crystal  space group  system  measured  functional  remark  result
ZrV2  P63/mmc  Ti substituting for V (site 2 of 2), 1 in 24  -  GGA-PBEsol  -  energy of substitution 0.3 eV
La3AlGa4SnO14  P3  -  -  r²SCANh  doubtful: it includes the strain energy of another functional's geometry  energy relative to the composition-weighted average of La3Ga5SnO14 and La3Al5SnO14 in their P321 forms -1.527 meV per atom
LiCd2GaSe4  I-4  -  -  HSE06 hybrid DFT  -  theoretical largest spacing between adjacent energy levels near the Fermi level 2.224 eV; theoretical E_LUMO − E_HOMO 2.224 eV
monoclinic CaNi5Al7  C2  Si_Al (next to 6 Al and 4 Ni), 1 of 14 replaced  -  r²SCAN+rVV10  -  energy of substitution -0.1 eV
tetragonal ScSbSe  P4/nmm  -  -  HSE06 hybrid DFT  -  theoretical bandgap 0.0 eV
cubic Sr2AuSb(110) slab  Fm-3m  13.7-Å-thick slab  -  GGA-PBEsol  -  electron affinity χ 2.9 eV
monoclinic lead hafnate  P21/m  -  PbHfO3 (Pbam): volume = 14.10 Å³/atom (100 K, diffraction)  r2SCAN meta-GGA  -  volume 15 Å³/atom
cubic Zr4O  Pm-3m  neutral V_Zr (14-fold site), supercell size: 40 atoms  -  HSE06 hybrid DFT  -  density of electronic states g(E) within roughly 0.4 eV on either side of the Fermi level 0.615 states/eV per atom
monoclinic VCr4Mo2  C2/m  -  -  MACE-MPA-0 (machine-learned potential)  -  energy relative to the composition-weighted average of VMo6 and VCr6 in their R-3m forms 53.30 meV per atom
monoclinic CoNi2Al4(100) slab  C2/m  8.7-Å-thick slab  -  SOGGA  -  density of electronic states g(E) within roughly 0.2 eV on either side of the Fermi level 0.383 states/eV per atom
monoclinic Ir7NiSn4  C2/m  -  -  SevenNet-l3i5 (machine-learned potential)  -  volume 16 Å³/atom
ScTa2Ga4  I4/mmm  (101) surface, 8.4 Å film  -  r2SCAN meta-GGA  -  avg. NN distance rNN 2.689 Å; separation of the film's two opposite outermost atomic planes 6.758 Å; smallest interatomic separation 2.635 Å
tetragonal Ta6WMo  I4/mmm  -  -  SevenNet-l3i5 (machine-learned potential)  -  formation energy per atom -0.1 eV atom⁻¹
hexagonal aluminum diboride  P6/mmm  Zn_Al, 1 of 8 replaced  -  WC  -  density of electronic states g(E) within roughly 0.4 eV on either side of the Fermi level 0.127 states/eV per atom
tetragonal CoPt5Ni4  P4/mmm  -  -  DFT-LDA  doubtful: it includes the strain energy of another functional's geometry  formation energy per atom -0.1 eV atom⁻¹
TlHClBr  Cm  -  -  optB88-vdW  doubtful: it includes the strain energy of another functional's geometry  formation energy per atom -0.9 eV atom⁻¹
orthorhombic Sc4AsS2  Cmcm  -  -  MACE-MPA-0 (machine-learned potential)  -  VRH shear modulus G 47.04 GPa; VRH Young's modulus 121.7 GPa; Hill-averaged Poisson ratio 0.294; longitudinal acoustic velocity (polycrystalline average) 6.412 km/s; speed of sound (shear waves, polycrystal) 3.463 km/s; θD from the mean sound velocity 429.1 K
monoclinic Sc3RhGaAl2SnGe  Pm  -  -  N12  -  density of electronic states g(E) within roughly 0.4 eV on either side of the Fermi level 0.383 states/eV per atom
W3RhB3  Cmcm  neutral W vacancy (15-fold site), 42-atom cell, from the pure elements  -  GGA-PBEsol  -  formation energy E_f 2.8 eV
trigonal TiRhZn  P-3m1  -  -  PET-MAD-S 1.6 (machine-learned potential)  without LO-TO splitting  highest-frequency Γ mode without LO–TO splitting 256 cm⁻¹
Ta5W4Zn  -  (101)-oriented film, around 13 Å thick, {510} surface in the parent cubic setting, substitutional V on the outermost Ta sites  -  GGA-PBEsol  -  avg. NN distance rNN 2.692 Å; out-of-plane distance between the outermost atoms 11.81 Å; nearest-neighbor distance between a substituted site and the rest of the film 2.519 Å
triclinic CdIn2SeTe3  P1  neutral Te_Cd, pure-element reservoirs, 35-atom supercell  -  HSE06 hybrid DFT  doubtful: it includes the strain energy of another functional's geometry  formation energy E_f 2.5 eV
tetragonal Ti2Ta5  I4/mmm  neutral V_Ta (next to 8 Ta), 35-atom supercell, Ta-rich conditions  -  GGA-PBEsol  -  formation energy E_f 3.0 eV
Hf2MoPd  Fm-3m  -  -  GGA-PBEsol  -  elastic constant C44 74.41 GPa; Hill-averaged Poisson ratio 0.309; longitudinal acoustic velocity (polycrystalline average) 4.580 km/s; speed of sound (shear waves, polycrystal) 2.406 km/s; θD from the mean sound velocity 309.0 K